Computed values

r2SCAN+rVV10 gives Mg2VN3 in #36 a net spin moment of 0.00 Bohr magnetons per atom.
r2SCAN meta-GGA gives a neutral missing La atom (v_La) in La2Rh4Ga3 in #64 (in the lanthanum-rich limit) a formation enthalpy of 3.91 eV.
r2SCAN+rVV10 gives the Tl2CdBr2Cl2(1 0 0) surface in #40 a γ_surf of 0.24 J/m2.
the study of a defect (r2SCAN+rVV10, along one configuration coordinate) gives Ge on Se's site in Te2SeO7 in Pmn21 a full width at half maximum of the defect emission at 300 K of 0.66 eV and a defect Huang-Rhys factor S of 13.6.
r2SCAN+rVV10 predicts that NaAgTe in #62 has a theoretical density of 5.80 g/cm3, a decomposition energy (negative if stable) of -31 meV/atom and an E_coh per atom of 2.90 eV atom⁻¹.
r2SCAN+rVV10 gives the SrPrCuSe3(1 0 0) surface in #62 a γ_surf of 0.75 J/m2.
r2SCAN+rVV10 predicts that Y6Fe2In in #71 has an E_surf for the lowest-energy termination of the most easily formed face of 1.08 J/m2 and a work function Φ for the most stable facet and termination of 3.26 eV.
r2SCAN meta-GGA gives α-La2S3 a theoretical density of 4.90 g/cm3, a decomposition energy (negative if stable) of 5 meV/atom and an E_coh per atom of 5.86 eV atom⁻¹. When it is measured, the density is 5 g/cm³ (orthorhombic). When La2S3 (phase not stated) is measured, the cohesive energy is 6.04 eV per atom (heats of formation).
r2SCAN+rVV10 predicts that the Sb3TeS6(1 0 2) surface in #11 (remark: perhaps lowered by a distortion) has a γ_surf of 0.25 J/m2.
r2SCAN meta-GGA predicts that the Fe3Ni4(1 1 2) surface in #139 has a γ_surf of 2.33 J/m2.
GGA-PBEsol gives In6WO12 in #148 an elastic shear modulus of 65 GPa and an elastic modulus (E) of 171 GPa.
r2SCAN meta-GGA gives the (001) surface of Ag6ZnGa in P4/mmm a γ_surf of 0.96 J/m2.
r2SCAN meta-GGA gives cubic Laves phase CaNi2 (face: (1 1 1)) a γ_(111) for the most stable termination of 0.87 J/m2 and a WF of the (111) termination with the lowest surface energy of 2.92 eV.
r2SCAN+rVV10 gives the K3Bi2I6Br3(0001) surface in #164 a γ_surf of 0.08 J/m2.
HSE06 hybrid DFT predicts that Sr5Ta4O15 in P-3m1 has a calculated minimum vertical gap between the valence and conduction bands of 4.61 eV, a bandgap calculated with spin–orbit coupling (SOC) of 4.47 eV, a theoretical density of 7.27 g/cm3 and a decomposition energy (negative if stable) of 15 meV/atom. Experimentally, it has a band gap of 4.51 eV (powder, optical absorption) and a band gap of 4.75 eV (hexagonal, powder).
the study of adsorption in HSE06 (starting from r2SCAN's structures) gives the perovskite LaScO3(0 1 0) surface an E_ad of F using HSE06 of -0.026 eV.
r2SCAN meta-GGA predicts that the ordered Hf0.5Zr1.5N(10-12) surface in #164 has a γ_surf of 2.10 J/m2.
r2SCAN+rVV10 predicts that SmInS3 in #62 (elements: metals) has a lowest antisite pair formation energy of 2.03 eV.
HSE06 hybrid DFT predicts that Li2Sn(OH)6 in #14 has a volume of 8.6 A^3/atom.
HSE06 hybrid DFT predicts that zinc-blende ZnSe in #216 has a calculated minimum vertical gap between the valence and conduction bands of 2.48 eV and a bandgap calculated with spin–orbit coupling (SOC) of 2.34 eV. Experimentally, ZnSe (F-43m) has a band gap of 2.67 eV (zincblende) and a band gap of 2.6 eV (cubic).
RPBE gives the CoPt3(1 1 1) surface in #221 a ΔE_C (RPBE) of 2.127 eV, a ΔE_CH3* (RPBE) of 0.74 eV and a relative adsorption energy E_ad(C) − E_ad(CH3) at the RPBE level of 1.38 eV.
r2SCAN meta-GGA gives MgHf2Pt2 in #127 a bulk modulus B_0 of 152 GPa.
r2SCAN meta-GGA gives TiP-type HfAs a bulk modulus B_0 of 135 GPa.
HSE06 hybrid DFT gives CuIn2Se3I in #8 a calculated VBM–CBM gap of 1.25 eV.